{"compound": "Ag3O4", "space_group": "P21/c", "method": "MACE-MPA-0 (machine-learned potential)", "formation energy per atom [eV/atom]": -0.16}
{"compound": "SrZn2Sb2", "space_group": "P-3m1", "system": "(10-11) surface, 10.4 Å film", "method": "r²SCAN+D4", "CBM depth below vacuum [eV]": 3.80}
{"compound": "C1 Hf1 N1 Zr1(100) surface", "space_group": "Pmn21", "system": "slab thickness = 9.7 Å", "method": "GGA-PBE", "avg. NN distance rNN [Å]": 2.187, "geometric slab thickness excluding atomic radii [Å]": 8.011, "minimum nearest-neighbour distance [Å]": 2.059}
{"compound": "copper(I) aluminate(100) surface", "space_group": "Pna21", "system": "slab thickness = 5.2 Å", "method": "GGA-PBEsol", "valence band maximum below the vacuum level [eV]": 4.68}
{"compound": "Ba2Sr2Mg2P3Cl3", "space_group": "Cm", "method": "GGA-PBEsol", "mass per unit volume [g/cc]": 3.270, "avg. NN distance rNN [Å]": 2.709, "unit cell dimension a [Å]": 18.20, "unit-cell edge length b [Å]": 4.281, "unit cell dimension c [Å]": 9.380, "conventional unit cell angle β [deg]": 104.2}
{"compound": "chalcopyrite CGSe", "system": "Pb-for-Cu substitution, biaxial ε∥ = +0.75% on (001), doping level 1/8", "method": "LDA", "unit cell dimension a [Å]": 5.566, "unit cell dimension c [Å]": 11.23, "average distance from the impurity site to the 4 nearest atoms [Å]": 2.855, "relative change in volume per atom [%]": 3.351}
{"compound": "molybdenum mononitride(10-10) surface", "space_group": "P63/mmc", "system": "slab thickness = 12.4 Å", "method": "GGA-PBE", "avg. NN distance rNN [Å]": 2.133, "geometric slab thickness excluding atomic radii [Å]": 11.33, "minimum nearest-neighbour distance [Å]": 2.096}
{"compound": "Co1 Cu1", "space_group": "P63/mmc", "method": "SevenNet-0 (machine-learned potential)", "elastic modulus C44 [GPa]": 39.92}
{"compound": "hafnium oxysulfide(001) surface", "space_group": "P213", "system": "slab thickness = 5.6 Å", "method": "HSE06@PBE", "calculated minimum vertical band gap [eV]": 3.883}
{"compound": "Al5 N6 Sc1(010) surface", "space_group": "C2/m", "system": "slab thickness = 4.4 Å", "method": "GGA-PBEsol", "work function [eV]": 4.34}
{"compound": "S4 Se2 Zr3", "system": "neutral vacancy on the Zr sublattice (site 2 of 2) in a sheet, 27-atom supercell", "method": "MS2", "remark": "doubtful: the moment doesn't fit the electron count, so bands are partly filled on this k-mesh", "calculated maximum gap around the Fermi energy [eV]": 0.865, "calculated ε(lowest unoccupied) − ε(highest occupied) [eV]": 0.000}
{"compound": "matlockite-type BaFCl", "system": "S-for-Cl substitution, 1 of 8 replaced", "method": "r²SCAN", "remark": "doubtful", "calculated ε(lowest unoccupied) − ε(highest occupied) [eV]": 1.173}
{"compound": "zinc telluride", "space_group": "F-43m", "system": "neutral Zn antisite on the Te site, 32-atom simulation cell, Te-rich chemical potentials", "method": "LDA", "remark": "doubtful: it includes the strain energy of another functional's geometry", "defect formation energy [eV]": 5.12}
{"compound": "Hf1 Mn2 Sb2 Ta3", "space_group": "Pm", "method": "SevenNet-l3i5 (machine-learned potential)", "volume [Å³/atom]": 18.0}
{"compound": "α-tungsten silicide(110) surface", "system": "slab thickness = 13.7 Å", "experimental value": "WSi2 (hexagonal, P6222): band gap 0.4 eV (film, resistivity vs temperature)", "method": "GGA-PBE", "calculated energy gap [eV]": 0.00}
{"compound": "O6 Pb1 Sn5", "space_group": "P4mm", "system": "Bi-for-Sn substitution (site 2 of 5), x_Bi = 10%", "method": "rev-vdW-DF2", "unit cell dimension a [Å]": 3.868, "unit cell dimension c [Å]": 14.35, "average distance from the impurity site to the 4 nearest atoms [Å]": 2.243, "relative change in volume per atom [%]": -2.650}
{"compound": "Cr1 Pt1 Te2(11-20) surface", "space_group": "P-3m1", "system": "slab thickness = 6.2 Å", "method": "GGA-PBEsol", "calculated energy gap [eV]": 0.00}
{"compound": "Bi2 Sb2 Se1 Te5", "space_group": "P2/m", "system": "freestanding sheet, 2-layer slab", "method": "PET-OMat-S+D3(BJ) (machine-learned potential)", "cleaving energy [J/m^2]": 0.41}
{"compound": "FeS", "space_group": "P4/nmm", "experimental value": "volume 16.98 Å³/atom (diffraction)", "method": "r²SCAN+rVV10", "volume [Å³/atom]": 15.8}
{"compound": "rock-salt InN", "space_group": "Fm-3m", "system": "(001) surface, 9.3 Å film", "method": "optB88-vdW", "remark": "doubtful", "work function [eV]": 4.42}
{"compound": "Mn2AlB2 MAB phase", "space_group": "Cmmm", "system": "Pb substituting for Al, 20% Pb", "method": "GGA-PBEsol", "unit cell dimension a [Å]": 2.856, "unit-cell edge length b [Å]": 11.57, "unit cell dimension c [Å]": 2.815, "average distance from the impurity site to the 2 nearest atoms [Å]": 2.507, "relative change in volume per atom [%]": 5.358}
{"compound": "As1 In6 Sb5", "space_group": "P3m1", "method": "PBEsol+D3(BJ)", "formation energy per atom [eV/atom]": -0.02}
{"compound": "hexagonal GeSb4Te7", "space_group": "P-3m1", "system": "Bi substituting for Sb (site 2 of 2), 1 in 16", "method": "LDA", "remark": "doubtful: it includes the strain energy of another functional's geometry", "substitution energy E_sub [eV]": -0.20}
{"compound": "indium metal", "system": "thin film exposing the (001) face, roughly 7 Å in thickness, outermost In sites occupied by Al", "method": "optB86b-vdW", "remark": "doubtful", "mean density of states in a window of roughly ±0.2 eV centred on EF [states/eV per atom]": 0.708}